triclinic CaGe$_{2}$O$_{5}$, at a pressure of 3 GPa
functional: HSE06
volume: 11.2 Å3/atom
experimental value: CaGe2O5 (P-1) at ambient pressure: volume 11.35 Å³/atom (diffraction)

tetragonal BaLi$_{2}$SiSe$_{4}$ (I-42m)
functional: HSE06
volume: 25.1 Å3/atom

Ti5WRu4 (P4/mmm)
functional: PBEsol
volume: 14.4 Å3/atom

tetragonal LaNaK$_{2}$F$_{6}$ (I4/m)
functional: BLYP+D3
volume: 18.5 Å3/atom

tetragonal Ba$_{5}$Sb$_{2}$OTe (P4/mmm)
functional: r2SCAN
volume: 38.8 Å3/atom

Ta6PtAl2 (P-62m)
functional: PBEsol
volume: 17.2 Å3/atom

trigonal Sn$_{2}$Pb$_{4}$Se$_{5}$Te (P3m1), at a pressure of 8 GPa
functional: MACE-MPA-0 (machine-learned potential)
volume: 26.5 Å3/atom

Cr3Co7 (C2/m)
functional: MACE-MPA-0 (machine-learned potential)
volume: 10.9 Å3/atom

Nb3W4Mo (P4/mmm)
functional: PBEsol
volume: 16.2 Å3/atom

orthorhombic GaAlAu$_{4}$Y$_{6}$ (Fmmm)
functional: r2SCAN
volume: 23.1 Å3/atom

orthorhombic CTe$_{2}$ (Pbcn), at a pressure of 2 GPa
functional: vdW-DF3-opt1
volume: 27.2 Å3/atom

hexagonal Cu$_{2}$Nb (P6/mmm)
functional: LDA
volume: 12.9 Å3/atom

rhombohedral Ga$_{2}$In$_{3}$AsSb$_{4}$ (R3m), biaxial ε$_{∥}$ = -0.5%, (0001) plane
functional: PET-OMAD-S (machine-learned potential)
volume: 30.6 Å3/atom

In4GaAsSb4 (Imm2), +0.8% biaxial strain in the (001) plane
functional: SOGGA
volume: 31.9 Å3/atom

Bi3NbO7 (C2221), +0.8% biaxial strain in the (010) plane
functional: CHGNet 0.3.0+D3(BJ) (machine-learned potential)
volume: 15.0 Å3/atom

monoclinic C$_{4}$H$_{10}$F$_{4}$GeS$_{2}$ (P2$_{1}$/c), at a pressure of 4.5 GPa
functional: SevenNet-0+D3(BJ) (machine-learned potential)
volume: 8.2 Å3/atom
experimental value: C4H10F4GeS2 (P21/c) at ambient pressure: volume 10.28 Å³/atom (120 K, diffraction)